First-principles data

Q: What does DFT-PBEsol give for monoclinic Ca<sub>3</sub>MgPSbI<sub>2</sub> (Pm, #6)?
A: The volume is 30.3 Å³/atom.

Task: estimate the Stillinger-Weber (force field) result for tetragonal ordered CdSe<sub>0.5</sub>S<sub>0.5</sub> (P-4m2, #115) (4/4 SL).
Answer: volume 26.2 Å³/atom

Q: What does r2SCAN+D3(BJ) give for Zr2PS2 (C2/m)?
A: The volume is 20.8 Å³/atom.

Q: What does PET-MAD-S 1.6 (machine-learned potential) give for delafossite ScCuO2 (R-3m) (-3.6% uniaxial strain along [0001])?
A: The volume is 12.6 Å³/atom.
Experimentally, unstrained ScCuO2 (R-3m) has a volume of 12.75 Å³/atom (diffraction).

Task: estimate the DFT-r2SCAN result for orthorhombic Sc<sub>4</sub>As<sub>3</sub>Se (Cmmm, #65).
Answer: volume 20.5 Å³/atom

Q: What does rSCAN give for cubic ZrAuAl (F-43m, #216)?
A: The volume is 20.7 Å³/atom.

Q: What does DFT-HSE06 give for trigonal Ba<sub>2</sub>BO<sub>3</sub>Br (P-3m1, #164)?
A: The volume is 21.0 Å³/atom.

Task: estimate the DFT-PBEsol result for orthorhombic SrZn<sub>2</sub>O<sub>3</sub> (Immm, #71).
Answer: volume 12.2 Å³/atom

Task: estimate the HISS result for cubic IrCo<sub>7</sub> (Fm-3m, #225).
Answer: volume 12.4 Å³/atom

Q: What does SG4 give for triclinic CuAg<sub>3</sub>Ge<sub>2</sub>S<sub>4</sub>Te<sub>2</sub> (P1, #1)?
A: The volume is 23.1 Å³/atom.

Q: What does DFT-r2SCAN give for Hg2Cd2Se3Te (Pm)?
A: The volume is 30.7 Å³/atom.

Task: estimate the DFT-PBEsol result for tetragonal Co<sub>4</sub>Pd<sub>5</sub> (I4/mmm, #139).
Answer: volume 13.0 Å³/atom

Q: What does optB88-vdW give for Sr4Se2BrCl3 (Cm)?
A: The volume is 30.7 Å³/atom.

Task: estimate the DFT-PBEsol result for In4NP3 (R3m).
Answer: volume 22.8 Å³/atom

Q: What does LAK give for rhombohedral ordered AlP<sub>0.2</sub>Sb<sub>0.8</sub> (R3m, #160) (P = 3 GPa)?
A: The volume is 27.3 Å³/atom.

Q: What does DFT-PBEsol give for MgCu2WO6 (R3)?
A: The volume is 10.5 Å³/atom.

Task: estimate the DFT-r2SCAN result for half-Heusler ScAuSn (F-43m) (-2% uniaxial strain along [001]).
Answer: volume 22.4 Å³/atom
Experiment gives unstrained ScAuSn (F-43m) a volume of 22.04 Å³/atom (diffraction).

Q: What does PET-MAD-S 1.6 (machine-learned potential) give for orthorhombic Zn<sub>3</sub>TeO<sub>2</sub> (Cmc2<sub>1</sub>, #36)?
A: The volume is 15.8 Å³/atom.

Q: What does DFT-r2SCAN give for TiNbCo4Al2 (Pmm2)?
A: The volume is 12.7 Å³/atom.

Task: estimate the PBEsol+SOC result for Ag2RaSiS4 (I-42m).
Answer: volume 22.8 Å³/atom

Q: What does SevenNet-l3i5 (machine-learned potential) give for Ba2LiAuO4 (P4/mmm)?
A: The volume is 16.7 Å³/atom.

Task: estimate the DFT-r2SCAN result for tetragonal BeZnGeSiAs<sub>4</sub> (I-4, #82).
Answer: volume 20.7 Å³/atom

Q: What does SG4 give for rhombohedral ordered GaP<sub>0.8</sub>Sb<sub>0.2</sub> (R3m, #160) (P = 3 GPa)?
A: The volume is 20.7 Å³/atom.

Task: estimate the GFN1-xTB (tight binding) result for zinc-blende BeTe ([110] axis strained uniaxially by -0.75%).
Answer: volume 21.3 Å³/atom

Task: estimate the r2SCAN+D3(BJ)-ATM result for tetragonal ordered Cs<sub>0.5</sub>Rb<sub>1.5</sub>Te (P-4m2, #115).
Answer: volume 53.0 Å³/atom

Task: estimate the DFT-PBEsol result for rhombohedral FrYSe<sub>2</sub> (R-3m, #166) ([11-20] axis strained uniaxially by -0.8%).
Answer: volume 31.9 Å³/atom

Q: What does DFT-PBEsol give for kotulskite (PdTe) (P6<sub>3</sub>/mmc, #194) ((10-10) in-plane biaxial strain of -1.2%)?
A: The volume is 20.8 Å³/atom.
Experimentally, unstrained PdTe (P63/mmc) has a volume of 21.17 Å³/atom (diffraction).

Task: estimate the DFT-r2SCAN result for YScGe2O7 (C2) (-1.6% biaxial strain in the (001) plane).
Answer: volume 12.9 Å³/atom

Task: estimate the MACE-MPA-0 (machine-learned potential) result for tetragonal Hf<sub>3</sub>TaCN<sub>3</sub> (P4/mmm, #123).
Answer: volume 11.6 Å³/atom

Task: estimate the WC result for wurtzite GaN ([11-20] axis strained uniaxially by +2.4%).
Answer: volume 11.9 Å³/atom
Measurements on unstrained GaN (P63mc) find a volume of 11.52 Å³/atom (diffraction).

Q: What does DFT-r2SCAN give for zinc-blende Si<sub>0.5</sub>Ge<sub>0.5</sub> (F-43m, #216) ((110) in-plane biaxial strain of +2.4%)?
A: The volume is 22.1 Å³/atom.

Task: estimate the rVV10 result for Ta2SnVS8 (Pmm2).
Answer: volume 20.8 Å³/atom